First-principles data

orthorhombic ordered K0.5Li0.5CuBr2 (I222, No. 23), -0.5% uniaxial strain along [010] | hybrid DFT (HSE06) (remark: without LO-TO splitting) | highest optical phonon frequency at Γ 300 cm-1
A15 Fe, -1.2% biaxial strain in the (001) plane | DFT (r2SCAN) | average volume per atom 12 Å3/atom [expt.: unstrained Fe (Im-3m): volume = 11.78 Å³/atom (diffraction)]
Ag2Rh5 (I4/mmm), +2% uniaxial strain along [001] | AM05 | density of states within about 0.2 eV of the Fermi energy 1.183 states/eV per atom
In3PAsSb (C222) | CAM-B3LYP | computed E_gap 2.4 eV
rhombohedral BaMg2O8P2 (R-3, No. 148) | B3LYP | computed E_gap 7.8 eV
wurtzite GaN (P63mc), +2.25% shear strain between [1-100] and [11-20] | DFT (PBEsol) (remark: without LO-TO splitting) | highest optical phonon frequency at Γ 677 cm-1 [expt.: unstrained GaN (P63mc): highest zone-centre phonon = 692 cm⁻¹ (300 K, inelastic x-ray scattering)]
laitakarite (Bi4Se3), -4.5% uniaxial strain along [1-100] | vdW-DF-cx | average volume per atom 30 Å3/atom [expt.: unstrained Bi4Se3 (R-3m): volume = 30.08 Å³/atom (diffraction)]
MnCo (Pmma), at 4 GPa | DFT (PBEsol) | average volume per atom 10 Å3/atom
tetragonal Au2GeMnS4 (I-4, No. 82), on the lattice of Ag2MnGeS4 | DFT (r2SCAN) | maximum phonon frequency at Γ (simulation cell) 366.8 cm-1 | largest atomic spin magnetic moment 4.320 Bohr magnetons
AgCuSc2Se4 (I-42m), -0.75% uniaxial strain along [001] | DFT (r2SCAN) | static εr 10
trigonal C4Hf2SiTi (P3m1, No. 156), at 2 GPa | DFT (PBEsol) | average volume per atom 14 Å3/atom
monoclinic As2B4NP (Pm, No. 6) | vdW-DF3-opt2 (remark: doubtful: it includes the strain energy of another functional's geometry) | ΔEf -0.1 eV/atom
monoclinic Ba5Se4SrTe2 (C2/m, No. 12) | SevenNet-l3i5 (machine-learned potential) | average volume per atom 38 Å3/atom
D022 TaAl3 (I4/mmm), -1% biaxial strain in the (100) plane | PET-OMat-S (machine-learned potential) (remark: without LO-TO splitting) | highest optical phonon frequency at Γ 353 cm-1
tetragonal AuPtZn (I4mm, No. 107) | PET-OMat-S (machine-learned potential) | average volume per atom 16 Å3/atom
monoclinic AgAuBa2O4 (C2/m, No. 12) | hybrid DFT (HSE06) (remark: doubtful) | directionally averaged hole effective mass (harmonic mean) 1.479 m₀